First-principles data

We ran SevenNet-l3i5 (machine-learned potential) on ZnLiKO2 [C2/m] and found that its volume is 13.4 Å³ per atom.
We ran PBEsol+D3(BJ) on GaCd2AgS4 [Pmn21] (-1.5% (001) biaxial strain) and found that its hole mass (harmonic mean over directions) is 0.417 m_e.
When Pd5Pt2Fe7 [P4/mmm] is calculated with r2SCAN, the net moment is 1.73 μB per atom.
We ran PBEsol on Eu4Sb2O [I4/mmm] and found that its density of states within about 0.2 eV of the Fermi level is 1.235 states/eV per atom, its spin polarisation near the Fermi level is 98.66 % and its largest spin moment on one atom is 6.633 μB.
When Sc4RhAg3 [P4/mmm] is calculated with PBEsol+DMFT, the largest lasting moment of a d shell in the paramagnet is 0.074 μB, the largest instantaneous moment of a d shell is 1.181 μB and the mass enhancement of the quasiparticles is 1.019.
When magnesia (MgO) [Pm-3m] (under an applied pressure of 8 GPa) is calculated with optB88-vdW, the hole mass (harmonic mean over directions) is 1.307 m_e.
We ran AM05 on HgLi2GeS3Se [Cc] (remark: doubtful: it includes the strain energy of another functional's geometry) and found that its energy of formation is -0.80 eV per atom.
When PtSbSe [Pmn21] is calculated with PET-OMAD-S (machine-learned potential), the elastic Debye temperature is 186.8 K.
We ran TASK on calcium fluoride (CaF2) [P63/mmc] (under an applied pressure of 12 GPa) and found that its calculated band gap is 8.33 eV. Experimentally, CaF2 (Fm-3m) at ambient pressure has a band gap of 12.5 eV.
We ran r2SCAN+D3(BJ) on C8H12O4 [P-1] (under an applied pressure of 8 GPa) and found that its lowest optical phonon at the zone centre (negative if imaginary) is 103.5 cm⁻¹.
We ran PBEsol on fct PtCo (-0.5% axial strain in the [001] direction) and found that its volume is 12.9 Å³ per atom. As measured, unstrained PtCo (P4/mmm) has a volume of 13.34 Å³/atom (diffraction).
When CHN5O3 [Cc] (-2.4% axial strain in the [001] direction) is calculated with r2SCAN+rVV10, the volume is 10.5 Å³ per atom. Experimentally, unstrained CHN5O3 (Cc) has a volume of 11.22 Å³/atom (173 K, diffraction).
When Al6Eu2CaGe6 [P-31m] is calculated with PBEsol, the density of states within about 0.4 eV of the Fermi level is 1.062 states/eV per atom, the spin polarisation near the Fermi level is 87.11 % and the largest spin moment on one atom is 6.511 μB.
We ran HSE06 on CuSrH4 [I4/mcm] and found that its calculated band gap is 0.00 eV.
We ran vdW-DF-cx on TlLa2NaS4 [P2/m] (remark: doubtful: it includes the strain energy of another functional's geometry) and found that its energy of formation is -1.84 eV per atom.
We ran PET-OMat-S (machine-learned potential) on Ca2SnN2 [C2/m] and found that its energy of formation is -0.57 eV per atom.
We ran SevenNet-l3i5 (machine-learned potential) on Nb3SrBa2O9 [Cmmm] and found that its energy of formation is -2.76 eV per atom.
When Ba2Pd6GaAs [R-3m] is calculated with MS-B86bl (remark: doubtful: it includes the strain energy of another functional's geometry), the energy of formation is -0.67 eV per atom.
When Nb2TaSiGe5 [C2] (+1.2% biaxial strain in the (001) plane) is calculated with PET-OMat-S (machine-learned potential), the volume is 16.5 Å³ per atom.
When Zn3Cd3S2Se4 [Pm] is calculated with Stillinger-Weber (force field), the volume is 24.1 Å³ per atom.
When Ni4Co3W [I4/mmm] is calculated with r2SCAN (remark: doubtful: it includes the strain energy of another functional's geometry), the energy of formation is 0.04 eV per atom.
We ran PBEsol on InMoHf2 [P4/mmm] and found that its energy of formation is -0.25 eV per atom.
When Ga4CdSb4Se [R3m] (-0.8% (0001) biaxial strain) is calculated with r2SCAN, the volume is 28.5 Å³ per atom.
When Cu2SiSe3 [Cc] (+1.5% biaxial strain in the (010) plane) is calculated with r2SCAN, the mean electron mass is 0.12 electron masses.